Simulation summary

compound; space group; case; functional; remark; result; expt.
TiPdSi2 (titanium palladium silicide); P21/m; (010) slab, 3.5 Å film; WC; -; electron work function 4.49 eV; -
Ca2SrAsBr3; P4/mmm; -; DFT (r2SCAN); -; B0 36 GPa; -
Heusler FeRu2Si(110) slab; -; 4.2 Å film; PET-OMat-S (machine-learned potential); -; surface energy 2.21 J/m²; -
LaSi2TaO8; I-4m2; -; DFT (PBE); -; formation energy per atom -2.85 eV per atom; -
TlBiS2; R-3m; P substituting for S, under +1.5% of biaxial strain in the (0001) plane, 12.5% P; DFT-LDA; doubtful: it relaxed to a cell whose proportions differ from the given one's by over 8%; calculated gap between the highest occupied and lowest unoccupied levels 0.000 eV; -
Li2AgBr3; C2/m; (010) surface, 6.0 Å film; DFT (PBE); -; ionization energy 6.06 eV; -
ordered Ga1.5Al1.5NP2; Cm; substitutional cadmium on the aluminum site (site 3 of 3), 11.1% Cd; DFT-LDA; -; calculated gap between the highest occupied and lowest unoccupied levels 0.000 eV; -
Co-Cu-Al compound CoCuAl2; Pmn21; (100) slab, 4.1 Å film; DFT (PBEsol); -; electron work function 4.62 eV; -
zirconium mononitride (ZrN); I4/mmm; substitutional scandium on the zirconium site, under +3% of biaxial strain in the (001) plane, 1 in 16; DFT (PBE); -; ΔE_sub -0.47 eV; -
PbCdTe2 (lead cadmium telluride); R-3m; substitutional chlorine on the tellurium site, 1 in 14; PBE+rVV10L; doubtful: it includes the strain energy of another functional's geometry; ΔE_sub -1.12 eV; -
CrSBr; Pmmn; -; r²SCAN+rVV10; -; "lattice parameter along the a axis 3.528 Å; b lattice parameter 4.744 Å; lattice constant c 7.963 Å"; a = 3.503, b = 4.763, c = 7.963 Å (single crystal, 294 K, single-crystal X-ray diffraction, on the paper's own axes)
WMo2S6; -; sheet; hybrid DFT (HSE06); -; ionization energy 6.23 eV; -
rubidium bromide (RbBr); Pm-3m; (110) slab, 16.8 Å film; HSE06@PBE; -; calculated energy gap 4.98 eV; bulk RbBr (Fm-3m): optical gap = 6.6 eV (lowest absorption peak)
magnesium metasilicate (MgSiO3); C2/m; neutral oxygen vacancy (next to 1 Si), 30-atom cell, from the pure elements; DFT (PBEsol); -; formation energy 5.85 eV; -
niobium diselenide (NbSe2); P63/mmc; 2D slab, 3 layers; PBE+D3(BJ); -; electron work function 5.58 eV; NbSe2 (P63/mmc): work function = 5.9 eV
Ga3As2Sb; Cm; neutral gallium vacancy (site 1 of 6), 36-atom cell; DFT (r2SCAN); -; "calculated largest gap near EF 0.492 eV; calculated gap between the highest occupied and lowest unoccupied levels 0.000 eV"; -
rock-salt YN; Fm-3m; (110) surface, 8.6 Å film; DFT (r2SCAN); -; ionization energy 2.65 eV; -
Li3Cd; Fm-3m; (110) surface, 9.3 Å film; PBE+D3; -; N(E) within ~0.2 eV of EF 0.539 states/eV per atom; -
ordered GaSe0.5S0.5; P3m1; 2D slab, 1 layer; DFT-LDA; doubtful; ionization energy 5.97 eV; -
high-temperature tetragonal niobium oxide phosphate; -; neutral niobium vacancy, 28-atom cell, from the pure elements; WC; doubtful: it includes the strain energy of another functional's geometry; formation energy 18.50 eV; -
cadmium selenide (CdSe); -; (110) slab, about 9 Å thick, with Te for the outermost Se; DFT (r2SCAN); -; CBM depth below vacuum 3.89 eV; -
pyrite-type nickel disulfide; Pa-3; substitutional tin on the nickel site, 1 in 8; DFT (PBEsol); -; N(E) within ~0.4 eV of EF 0.673 states/eV per atom; -
HfZr2N3 (hafnium zirconium nitride); P-3m1; -; PET-OMat-S (machine-learned potential); -; formation energy per atom -1.82 eV per atom; -
MnP2SnS6; C2; 2D slab, 1 layer; DFT-LDA; -; CBM depth below vacuum 4.71 eV; -